[GGA-PBEsol] monoclinic Si2GeN4 (space group P2_1/m, monoclinic), neutral N monovacancy (V_N) (site 2 of 4), 28-atom cell: calculated widest gap in the density of states around EF = 0.939 eV, calculated gap between the highest occupied and lowest unoccupied levels = 0.000 eV
[r²SCAN] rhombohedral rubidium iridium telluride RbIrTe2 (space group R-3m, rhombohedral), Ru atom occupying an Ir lattice site (Ru_Ir), 1 in 7: calculated widest gap in the density of states around EF = 0.772 eV, calculated gap between the highest occupied and lowest unoccupied levels = 0.000 eV
[HSE] kesterite Cu2ZnGeS4, Au atom occupying a Zn lattice site (Au_Zn), 1 in 4: calculated widest gap in the density of states around EF = 1.577 eV, calculated gap between the highest occupied and lowest unoccupied levels = 0.000 eV; vs experiment: undoped Cu2ZnGeS4 (I-4): band gap 2.25 eV (single crystal, spectroscopic ellipsometry at room temperature)
[HSE] Ga2AlSb3 (space group Pmm2), neutral Al-on-Ga antisite (site 2 of 3), 24-atom cell: calculated widest gap in the density of states around EF = 1.064 eV, calculated gap between the highest occupied and lowest unoccupied levels = 1.064 eV